Computed values

- ScTe (P63/mmc), +1.5% biaxial strain in the (10-10) plane: HSE06 calculated energy band gap 0.00 eV
- FeCo2Ni (I-4m2, no. 119): r2SCAN E_form -0.06 eV atom⁻¹
- C2H4O2SSe (Pc, no. 7), -3% strain applied along the [010] axis: r2SCAN+D3(BJ) average volume per atom 11.3 Å3/atom; vs lab value: unstrained C2H4O2SSe (Pc): volume = 11.87 Å³/atom (173 K, diffraction)
- CO2 (Pa-3, no. 205), P = 4 GPa: rVV10 (remark: without LO-TO splitting) highest optical phonon frequency at Γ 2319 cm^-1; vs lab value: CO2 (alpha-CO2 (cubic), Pa-3): highest zone-centre phonon = 2344 cm⁻¹ (film, 65 K, infrared transmission spectroscopy)